When InGa5Te3Se3 in #8 (ε_[010] = -2%, uniaxial) is calculated with r2SCAN+D3(BJ), the volume is 28 Å³ per atom.
We ran PET-MAD-S 1.6 (machine-learned potential) on FrRbCu2Te2 in #12 and found that its volume is 33 Å³ per atom.
When LaTiPt2Zn in #119 (+2.25% isotropic strain within the (100) plane) is calculated with GGA-PBEsol, the volume is 19 Å³ per atom.
When zincblende gallium nitride (-2% isotropic strain within the (110) plane) is calculated with PBEsol+D3(BJ), the volume is 11 Å³ per atom. In experiments on unstrained GaN (P63mc), the volume is 11.52 Å³/atom (diffraction).
We ran r2SCAN meta-GGA on SnGe7Si4 in #156 and found that its volume is 23 Å³ per atom.
When Au2ZnGeTe4 in I-4 is calculated with r2SCAN meta-GGA, the volume is 30 Å³ per atom.
When B2 IrAl in #221 (ε_[001] = -0.75%, uniaxial) is calculated with revTPSS, the volume is 13 Å³ per atom.
When LiClF6 in R-3 is calculated with GGA-PBEsol (remark: doubtful), the volume is 17 Å³ per atom.
We ran GGA-PBEsol on MgRh5 in R32 (at 6 GPa) and found that its volume is 13 Å³ per atom.
We ran AM05+U on Mg2CdZn2Te5 in #119 and found that its volume is 31 Å³ per atom.
We ran DFT-LDA on CdAuSn in F-43m and found that its volume is 22 Å³ per atom.
We ran r2SCAN meta-GGA on BaCaGe4S10 in #1 and found that its volume is 23 Å³ per atom.
When La2RuCuC in #123 is calculated with GGA-PBEsol, the volume is 21 Å³ per atom.
We ran DFT-LDA on wurtzite beryllium oxide (-1% isotropic strain within the (10-10) plane) and found that its volume is 7 Å³ per atom. In experiments on unstrained BeO (P63mc), the volume is 6.90 Å³/atom (diffraction).
We ran PET-MAD-S 1.6 (machine-learned potential) on CSi3 in P-6m2 and found that its volume is 15 Å³ per atom.
We ran r2SCAN meta-GGA on NaAsS2 in R-3m and found that its volume is 20 Å³ per atom. Experiment gives NaAsS2 (P21/c) a volume of 23.00 Å³/atom (diffraction).
When CuPt-ordered InAlP2 in R3m (at 4 GPa) is calculated with DFT-LDA, the volume is 21 Å³ per atom.
When tetraarsenic pentasulfide in #4 is calculated with rVV10, the volume is 26 Å³ per atom. Measurements on As4S5 (P21/m) find a volume of 25.16 Å³/atom (diffraction).
We ran DFT-LDA on B2 RhMg and found that its volume is 14 Å³ per atom. Measurements on it find a volume of 14.88 Å³/atom (diffraction).
We ran r2SCAN meta-GGA on NaAlPH in P63mc (at 2.5 GPa) and found that its volume is 16 Å³ per atom.
When Tl2BaCd2O4 in #12 is calculated with MACE-MPA-0+D3(BJ) (machine-learned potential), the volume is 20 Å³ per atom.
When Sn3O2I2 in #12 is calculated with r2SCAN+rVV10, the volume is 27 Å³ per atom.
We ran HSE06 hybrid DFT on TiPdGe in F-43m (-1.5% biaxial strain in the (110) plane) and found that its volume is 17 Å³ per atom. When unstrained TiPdGe (P-62m) is measured, the volume is 15.52 Å³/atom (293 K, diffraction).
When SrPt3Cu2 in #191 is calculated with PET-OMat-S (machine-learned potential), the volume is 18 Å³ per atom.